First-principles data

According to GW (G0W0@r2SCAN), Ca2Mg2CN4 (Pnma) has a calculated bandgap of 2.65 eV.
According to TASK, LiCaMgSbTe (P3m1) has a calculated bandgap of 2.62 eV.
According to hybrid DFT (HSE06), VS2 (I-4m2) has a calculated bandgap of 0.00 eV.
According to hybrid DFT (HSE06), RuOs2Al2Ge3 (P-4n2) has a calculated bandgap of 1.07 eV.
At the hybrid DFT (HSE06) level, ordered PbZr0.5Ti0.5O3 (I4mm) shows a calculated bandgap of 3.40 eV.
According to DFT (r2SCAN), SnTm2S5 (Imm2) (remark: 4f levels left out) has a calculated bandgap of 1.90 eV.
According to G0W0 with spin-orbit coupling, cinnabar HgTe (P3_121) has a calculated bandgap of 0.94 eV. In the lab, HgTe (phase not stated) shows a band gap of 0.0 eV (zero-gap material).
According to HSEsol, GeS (P6_3mc) has a calculated bandgap of 2.56 eV. In experiments on GeS (orthorhombic layered, Pnma), the band gap is 1.69 eV (80 K, optical absorption).
According to hybrid DFT (HSE06), ilmenite-type SnCaO3 has a calculated bandgap of 4.85 eV. When SnCaO3 (R-3) is measured, the band gap is 4.4 eV (powder, optical absorption).
At the DFT (r2SCAN) level, Bi2OS2 (P4/nmm) shows a calculated bandgap of 1.12 eV. When it is measured, the band gap is 0.99 eV (tetragonal layered, CeOBiS2 type, powder, diffuse reflectance).
At the DFT (r2SCAN) level, ordered Ge0.125Si0.875C (Pmm2) shows a calculated bandgap of 1.71 eV.
According to hybrid DFT (HSE06), InSb3O6 (Ia-3) has a calculated bandgap of 2.93 eV.
At the DFT (r2SCAN) level, rock-salt YTe (Fm-3m) shows a calculated bandgap of 0.00 eV. Experiment gives it a band gap of 0 eV (a metal, no gap).
According to HSEsol, Mg3Te2Se (Cc) has a calculated bandgap of 3.13 eV.
At the hybrid DFT (HSE06) level, Tb2MnVO8 (I-4m2) (remark: 4f levels left out) shows a calculated bandgap of 3.25 eV.
According to hybrid DFT (HSE06), TlLiNaSb (P4/nmm) has a calculated bandgap of 0.82 eV.